When orthorhombic MgCa2F6 in No. 71 is calculated with SevenNet-0 (machine-learned potential), the lowest Γ-point phonon frequency excluding acoustic modes (imaginary reported as negative) is -75.70 cm-1.
We ran PET-OMat-S (machine-learned potential) on tetragonal Fe2CuSr3O6 in No. 123 and found that its lowest Γ-point phonon frequency excluding acoustic modes (imaginary reported as negative) is 83.01 cm-1.
We ran DFT (PBE) on rhombohedral AlSc2YN4 in No. 160 and found that its lowest Γ-point phonon frequency excluding acoustic modes (imaginary reported as negative) is 116.4 cm-1.
We ran DFT-LDA on MoWS4 in P-6m2 (+2% biaxial strain in the (0001) plane, other dimensions held) and found that its lowest Γ-point phonon frequency excluding acoustic modes (imaginary reported as negative) is 29.11 cm-1.
We ran MACE-MPA-0 (machine-learned potential) on orthorhombic TaSbSe5 in No. 63 and found that its lowest Γ-point phonon frequency excluding acoustic modes (imaginary reported as negative) is -66.15 cm-1.
When WMo3S8 in P-6m2 (-1.6% biaxial strain in the (0001) plane) is calculated with GFN1-xTB (tight binding) (remark: doubtful: it relaxed to a cell whose proportions differ from the given one's by over 8%), the lowest Γ-point phonon frequency excluding acoustic modes (imaginary reported as negative) is 15.24 cm-1.
We ran DFT (PBEsol) on 4H-SiC and found that its lowest Γ-point phonon frequency excluding acoustic modes (imaginary reported as negative) is 188.7 cm-1, its average high-frequency dielectric constant is 7.209, its polarization-averaged long-wavelength refractive index is 2.685 and its refractive index difference ne − no is 0.059. In experiments on SiC (P63mc), the electronic permittivity is 6.78 (4-layer polytype, along c, fit to measured refractive indices) and the refractive index is 2.7 (4H). In experiments on SiC (4-layer polytype, P63mc), the size of the birefringence is 0.0543 (doped, at 584 nm, interference fringes in a prism).
When cubic ordered CdTe0.25S0.75 in No. 215 (+0.8% uniaxial strain along [111]) is calculated with DFT (PBEsol), the lowest Γ-point phonon frequency excluding acoustic modes (imaginary reported as negative) is 46.42 cm-1.